La3NbO7 [Cmcm], +2.4% uniaxial strain along [010], other dimensions held
functional: mBEEF
theoretical band gap E_g: 3.50 eV
measured: unstrained La3NbO7 (phase not stated): band gap 3.9 eV (powder)

CoNi2Rh3Al6 [Pm]
functional: PBEsol
ΔE_f: -0.84 eV per atom

anorpiment (diarsenic trisulfide)
functional: r2SCAN+D3(BJ)
unit-cell edge length a: 5.752 Å
b: 8.807 Å
unit-cell parameter c: 10.28 Å
ρ: 3.319 g cm⁻³
average distance from each atom to its closest neighbor: 2.260 Å
min. As–1NN distance: 2.253 Å
measured: a = 5.758, b = 8.717, c = 10.268 Å (single crystal, single-crystal X-ray diffraction, on the paper's own axes); As2S3 (orpiment, P21/c): density 3.43 g/cm³ (298 K)

Cr-Pt compound CrPt₄ [P1̄], (100) biaxial strain, ε = -2.4%
functional: MGGAC
net spin moment: 0.00 μ_B/atom